Calculated properties

| Formula | Space group | System | Functional | Remark | Calculated E_gap [eV] | experiment |
|---|---|---|---|---|---|---|
| La3TeS2 | P-3m1 | - | r²SCAN | - | 0.00 | - |
| w-boron arsenide | - | +0.5% biaxial strain in the (10-10) plane | BEEF-vdW | - | 1.22 | unstrained BAs (zincblende, F-43m): band gap 1.83 eV (single crystal, UV-Vis transmission) |
| Ti4TaV3Mn2 | Amm2 | +1% uniaxial strain along [100] | HSE03+SOC | - | 0.00 | - |
| SrCaMo2O8 | I-4 | - | LDA | - | 3.50 | - |
| MoPb2CaO6 | C2/m | - | MS-PBEl | - | 1.47 | - |
| CoFe | Amm2 | - | PBEsol+SOC | doubtful | 0.00 | CoFe (phase not stated): band gap 0 eV (metallic, no gap) |
| CdO | Pm-3n | - | PBE0 | - | 2.28 | CdO (Fm-3m): band gap 0.84 eV (100 K, thermoreflectance) |
| SnGeSeTe | P21/m | +2% uniaxial strain along [010] | rSCAN | - | 0.59 | - |
| Ga2InAg3O6 | C2/m | - | RS-DDH | - | 2.09 | - |
| AuSbAs | P3m1 | - | HSE | - | 0.00 | - |
| RuZr2Si2 | Immm | +0.5% uniaxial strain along [001] | HSE | - | 0.00 | - |
| In3Ga2As2Bi3 | R3m | - | r2SCAN+SOC | - | 0.00 | - |